ordered Mg₀.₈Hg₀.₂Te (R3̄m, no. 166), at p = 4 GPa
functional: DFT-PBEsol
V/N: 24.5 A^3/atom

GeH₄ (C2/c, no. 15)
functional: DFT (LDA)
remark: doubtful: it relaxed to a cell whose proportions differ from the given one's by over 8%
V/N: 9.8 A^3/atom

ordered Zr₀.₅Ti₀.₅S₂ (C2/m, no. 12)
functional: MACE-MPA-0 (machine-learned potential)
V/N: 22.4 A^3/atom

TiNb2Mo4 (R3m)
functional: PET-OMAD-S (machine-learned potential)
V/N: 16.5 A^3/atom

MnCo₃Ga₂ (P3̄m1, no. 164), +1.2% axial strain in the [11̄00] direction
functional: MACE-MPA-0 (machine-learned potential)
V/N: 12.0 A^3/atom

HfSn₃S₇Te (P3m1, no. 156)
functional: r2SCAN+rVV10
V/N: 24.0 A^3/atom

BiSb3S3 (R-3m)
functional: r2SCAN+D3(BJ)
V/N: 27.0 A^3/atom

PtS (P6₃mc, no. 186)
functional: PET-OMat-S (machine-learned potential)
V/N: 19.2 A^3/atom
experimental value: PtS (P42/mmc): volume 18.36 Å³/atom (diffraction)

ReO₃ (P6/mmm, no. 191)
functional: r2SCAN+SOC
V/N: 10.3 A^3/atom
experimental value: ReO3 (Pm-3m): volume 13.02 Å³/atom (diffraction)

Pb₃SnS₄ (Cmmm, no. 65), at p = 1.5 GPa
functional: PET-OMat-S (machine-learned potential)
V/N: 25.8 A^3/atom

fluorite-type PtSn₂, under biaxial strain of +1.5% in the (111) plane
functional: PET-OMat-S (machine-learned potential)
V/N: 23.4 A^3/atom
experimental value: unstrained PtSn2 (Fm-3m): volume 22.19 Å³/atom (diffraction)

Mn₂Co₄AlGe (P4/mmm, no. 123), +3% axial strain in the [001] direction
functional: DFT-PBEsol
V/N: 11.4 A^3/atom